Simulation summary

Within r²SCAN, monoclinic Ni2GaSnAl in P2/c, #13 (2/2 superlattice) is found to have a volume of 15.0 Å³ per atom. Within HSE, orthorhombic In2BrCl in Pmmn, #59 (2/2 superlattice) is found to have a theoretical band gap of 1.60 eV. tetragonal AgGaS2 in P-4m2, #115 was studied in HSE, where its formation energy equals -0.61 eV per atom. Measurements on AgGaS2 (I-42d) find a formation enthalpy of -302.8 kJ/mol (298 K, EMF). Nb2Mo2C3 in R-3m (2 + 2 superlattice) was studied in GGA-PBEsol, where its density of states within about 0.4 eV of the Fermi level equals 0.457 states/eV per atom. Au2In3 in P-3m1 was studied in GGA-PBEsol, where its formation energy equals -0.18 eV per atom. tetragonal SrLiCuO2 in P-4m2, #115 (2/2 superlattice) was studied in optB88-vdW, where its electron effective mass equals 0.59 electron masses. Within PET-OMat-S (machine-learned potential), tetragonal InSn in P4/nmm, #129 (4/4 superlattice) (remark: doubtful: it relaxed to a cell whose proportions differ from the given one's by over 8%) is found to have a volume of 28.1 Å³ per atom. Within MACE-MPA-0 (machine-learned potential), hexagonal BiInO3 in P63/mmc, #194 is found to have a volume of 15.6 Å³ per atom. Experimentally, BiInO3 (Pna21) has a volume of 13.99 Å³/atom (diffraction).